Simulation summary

| Crystal | Space group | System | Functional | Remark | Maximum zone-center phonon frequency (no LO-TO splitting) [cm⁻¹] | observed |
|---|---|---|---|---|---|---|
| PtS2 | P-3m1, No. 164 | biaxial ε∥ = +1%, (0001) plane | rVV10 | without LO-TO splitting | 314 | PtS2 (P-3m1): highest zone-centre phonon = 343 cm⁻¹ (film, Raman) |